Calculated properties

[SevenNet-0 (machine-learned potential)] TaRhRu2 (space group P4/mmm): shear modulus (Hill average) = 40.19 GPa, Young's modulus (Hill average) = 114.9 GPa, elastic constant C11 = 327.6 GPa, elastic constant C12 = 233.9 GPa, elastic constant C13 = 249.9 GPa, elastic constant C33 = 324.8 GPa
[MACE-MPA-0 (machine-learned potential)] Ca2CoO2Cl2 (space group I4/mmm): shear modulus (Hill average) = 29.02 GPa, Young's modulus (Hill average) = 74.10 GPa, elastic constant C11 = 127.1 GPa, elastic constant C12 = 67.95 GPa, elastic constant C13 = 35.31 GPa, elastic constant C33 = 48.41 GPa
[SevenNet-l3i5 (machine-learned potential)] CdCr₂S₄ thiospinel: shear modulus (Hill average) = 26.76 GPa, Young's modulus (Hill average) = 71.98 GPa, elastic constant C11 = 102.4 GPa, elastic constant C12 = 65.03 GPa, elastic constant C44 = 34.06 GPa
[EAM (force field)] WAg₃ (space group I4/mmm) (remark: doubtful: it relaxed to a cell whose proportions differ from the given one's by over 8%): shear modulus (Hill average) = 38.78 GPa, Young's modulus (Hill average) = 105.5 GPa, elastic constant C11 = 150.4 GPa, elastic constant C12 = 112.3 GPa, elastic constant C13 = 112.3 GPa, elastic constant C33 = 155.9 GPa
[SevenNet-0 (machine-learned potential)] KTiSn₂O₆ (space group Amm2): shear modulus (Hill average) = 14.12 GPa, Young's modulus (Hill average) = 38.79 GPa, Poisson's ratio (Hill average) = 0.373, longitudinal speed of sound in a polycrystal = 4.456 km/s, transverse speed of sound in a polycrystal = 2.002 km/s, elastic Debye temperature = 248.4 K
[DFT (PBE)] TiSiO₄ (space group F4̄3m): shear modulus (Hill average) = 25.80 GPa, Young's modulus (Hill average) = 71.83 GPa, elastic constant C11 = 133.7 GPa, elastic constant C12 = 99.78 GPa, elastic constant C44 = 34.16 GPa
[MACE-MPA-0 (machine-learned potential)] CaZnO₂ (space group I4₁/amd): shear modulus (Hill average) = 60.48 GPa, Young's modulus (Hill average) = 155.7 GPa, elastic constant C11 = 177.1 GPa, elastic constant C12 = 58.32 GPa, elastic constant C13 = 98.60 GPa, elastic constant C33 = 283.0 GPa
[DFT-LDA] TiMoS₄ (space group P6̄m2): shear modulus (Hill average) = 34.71 GPa, Young's modulus (Hill average) = 88.19 GPa, elastic constant C11 = 204.3 GPa, elastic constant C12 = 67.21 GPa, elastic constant C13 = 16.70 GPa, elastic constant C33 = 68.29 GPa
[DFT-LDA] PbSnTe₂ (space group P4/mmm) (remark: doubtful): shear modulus (Hill average) = 32.92 GPa, Young's modulus (Hill average) = 80.68 GPa, elastic constant C11 = 91.12 GPa, elastic constant C12 = 53.46 GPa, elastic constant C13 = 2.56 GPa, elastic constant C33 = 141.6 GPa
[PET-OMAD-S (machine-learned potential)] NaYBi6 (space group P4/mmm): shear modulus (Hill average) = 13.64 GPa, Young's modulus (Hill average) = 37.56 GPa, elastic constant C11 = 60.99 GPa, elastic constant C12 = 44.36 GPa, elastic constant C13 = 46.43 GPa, elastic constant C33 = 62.42 GPa
[PET-OMat-S (machine-learned potential)] AuGaSTe (space group Pm): shear modulus (Hill average) = 7.73 GPa, Young's modulus (Hill average) = 19.94 GPa, Poisson's ratio (Hill average) = 0.290, longitudinal speed of sound in a polycrystal = 2.052 km/s, transverse speed of sound in a polycrystal = 1.116 km/s, elastic Debye temperature = 121.3 K
[GFN1-xTB (tight binding)] In₅BN₆ (space group P31m): shear modulus (Hill average) = 41.22 GPa, Young's modulus (Hill average) = 108.6 GPa, elastic constant C11 = 161.4 GPa, elastic constant C12 = 73.95 GPa, elastic constant C13 = 62.77 GPa, elastic constant C33 = 168.4 GPa
[PET-OMAD-S (machine-learned potential)] hexagonal WSi₂ (space group P6₂22): shear modulus (Hill average) = 136.0 GPa, Young's modulus (Hill average) = 336.9 GPa, elastic constant C11 = 409.4 GPa, elastic constant C12 = 88.50 GPa, elastic constant C13 = 142.1 GPa, elastic constant C33 = 372.3 GPa; vs observed: WSi2 (I4/mmm): shear modulus 204 GPa, Young's modulus 468 GPa
[PET-OMAD-S (machine-learned potential)] KNaMg₂As₂ (space group P4mm): shear modulus (Hill average) = 16.53 GPa, Young's modulus (Hill average) = 41.82 GPa, elastic constant C11 = 67.19 GPa, elastic constant C12 = 8.64 GPa, elastic constant C13 = 18.08 GPa, elastic constant C33 = 44.77 GPa
[PET-OMat-S (machine-learned potential)] PtAg (space group P6₃/mmc): shear modulus (Hill average) = 53.23 GPa, Young's modulus (Hill average) = 143.5 GPa, elastic constant C11 = 273.4 GPa, elastic constant C12 = 116.9 GPa, elastic constant C13 = 99.31 GPa, elastic constant C33 = 245.7 GPa
[PET-MAD-S 1.6 (machine-learned potential)] In₄GaAlAs₆ (space group Cm): shear modulus (Hill average) = 29.77 GPa, Young's modulus (Hill average) = 76.43 GPa, Poisson's ratio (Hill average) = 0.284, Vickers hardness (empirical estimate) = 4.496 GPa, longitudinal speed of sound in a polycrystal = 4.329 km/s, transverse speed of sound in a polycrystal = 2.380 km/s
[MACE-MPA-0 (machine-learned potential)] L12 PtCu₃: shear modulus (Hill average) = 57.35 GPa, Young's modulus (Hill average) = 153.0 GPa, elastic constant C11 = 192.7 GPa, elastic constant C12 = 134.2 GPa, elastic constant C44 = 89.79 GPa, Poisson's ratio (Hill average) = 0.334
[MACE-MPA-0 (machine-learned potential)] InGaAlAs₃ (space group Cm): shear modulus (Hill average) = 26.53 GPa, Young's modulus (Hill average) = 69.66 GPa, Poisson's ratio (Hill average) = 0.313, Vickers hardness (empirical estimate) = 4.006 GPa, longitudinal speed of sound in a polycrystal = 4.530 km/s, transverse speed of sound in a polycrystal = 2.364 km/s
[PET-OMat-S (machine-learned potential)] W₄Nb (space group I4/mmm): shear modulus (Hill average) = 112.7 GPa, Young's modulus (Hill average) = 296.4 GPa, elastic constant C11 = 447.1 GPa, elastic constant C12 = 182.3 GPa, elastic constant C13 = 176.5 GPa, elastic constant C33 = 438.8 GPa
[MACE-MPA-0+D3(BJ) (machine-learned potential)] In₂SeS (space group P3m1): shear modulus (Hill average) = 16.18 GPa, Young's modulus (Hill average) = 40.86 GPa, elastic constant C11 = 71.64 GPa, elastic constant C12 = 26.69 GPa, elastic constant C13 = 8.35 GPa, elastic constant C33 = 43.05 GPa
[DFT (PBEsol)] Sc₂InN₃ (space group I4/mmm): shear modulus (Hill average) = 131.9 GPa, Young's modulus (Hill average) = 324.2 GPa, elastic constant C11 = 398.7 GPa, elastic constant C12 = 85.63 GPa, elastic constant C13 = 122.6 GPa
[MACE-MPA-0+D3(BJ) (machine-learned potential)] InGaAl₂O₆ (space group R3): shear modulus (Hill average) = 100.8 GPa, Young's modulus (Hill average) = 260.3 GPa, elastic constant C11 = 376.1 GPa, elastic constant C12 = 158.4 GPa, elastic constant C13 = 118.9 GPa, elastic constant C33 = 332.0 GPa
[MACE-MPA-0 (machine-learned potential)] ZrTiSiGe (space group Pm): shear modulus (Hill average) = 84.82 GPa, Young's modulus (Hill average) = 213.3 GPa
[CHGNet 0.3.0 (machine-learned potential)] Al (space group Fm3̄m): shear modulus (Hill average) = 9.46 GPa, Young's modulus (Hill average) = 26.75 GPa, elastic constant C11 = 60.98 GPa, elastic constant C12 = 46.80 GPa, elastic constant C44 = 11.48 GPa, Poisson's ratio (Hill average) = 0.413; vs observed: shear modulus 27 GPa (291 K), Young's modulus 68.9 GPa (fcc, 298 K), C11 106.8 GPa (fcc, single crystal), C12 61 GPa (fcc, single crystal), C44 28.53 GPa (single crystal, 298 K), Poisson's ratio 0.33 (>99.5% pure)
[MACE-MPA-0 (machine-learned potential)] Pb₂HfSnO₆ (space group P4/mmm): shear modulus (Hill average) = 79.31 GPa, Young's modulus (Hill average) = 203.9 GPa, elastic constant C11 = 265.8 GPa, elastic constant C12 = 119.1 GPa, elastic constant C13 = 94.68 GPa, elastic constant C33 = 277.8 GPa
[PET-OMAD-S (machine-learned potential)] fluorite CdF₂ (space group Fm3̄m): shear modulus (Hill average) = 28.43 GPa, Young's modulus (Hill average) = 78.27 GPa, elastic constant C11 = 175.2 GPa, elastic constant C12 = 71.22 GPa, elastic constant C44 = 18.52 GPa, Poisson's ratio (Hill average) = 0.377; vs observed: shear modulus 33.01 GPa (fluorite, 295 K, Hill average of single-crystal constants, ultrasonic pulse), C11 186 GPa (fluorite, single crystal, 300 K, ultrasonic), C12 67 GPa (cubic), C44 21.8 GPa (cubic), Poisson's ratio 0.358 (fluorite, 295 K, Hill average of single-crystal constants, ultrasonic pulse)
[SevenNet-l3i5 (machine-learned potential)] ScNbMo₂Fe₂ (space group Imm2): shear modulus (Hill average) = 38.54 GPa, Young's modulus (Hill average) = 107.9 GPa
[SevenNet-l3i5 (machine-learned potential)] La₂FeAlO₆ (space group R3̄): shear modulus (Hill average) = 74.55 GPa, Young's modulus (Hill average) = 190.5 GPa, elastic constant C11 = 253.2 GPa, elastic constant C12 = 107.5 GPa, elastic constant C13 = 71.81 GPa, elastic constant C33 = 274.6 GPa
[PET-OMat-S (machine-learned potential)] MnFePtNi₉ (space group P4mm): shear modulus (Hill average) = 89.05 GPa, Young's modulus (Hill average) = 230.2 GPa, elastic constant C11 = 256.1 GPa, elastic constant C12 = 150.9 GPa, elastic constant C13 = 148.7 GPa, elastic constant C33 = 258.0 GPa
[PET-OMAD-S (machine-learned potential)] BiNiO₃ (space group R3c): shear modulus (Hill average) = 48.58 GPa, Young's modulus (Hill average) = 130.7 GPa, elastic constant C11 = 238.7 GPa, elastic constant C12 = 147.7 GPa, elastic constant C13 = 90.38 GPa, elastic constant C33 = 170.6 GPa
[MACE-MPA-0 (machine-learned potential)] cubic double perovskite Ba₂YNbO₆: shear modulus (Hill average) = 68.31 GPa, Young's modulus (Hill average) = 174.9 GPa, elastic constant C11 = 245.3 GPa, elastic constant C12 = 76.27 GPa, elastic constant C44 = 59.23 GPa, Poisson's ratio (Hill average) = 0.280; vs observed: Young's modulus 217 GPa (nanoindentation)
[SevenNet-l3i5 (machine-learned potential)] SnSi₂Ge₃ (space group Imm2): shear modulus (Hill average) = 29.38 GPa, Young's modulus (Hill average) = 77.11 GPa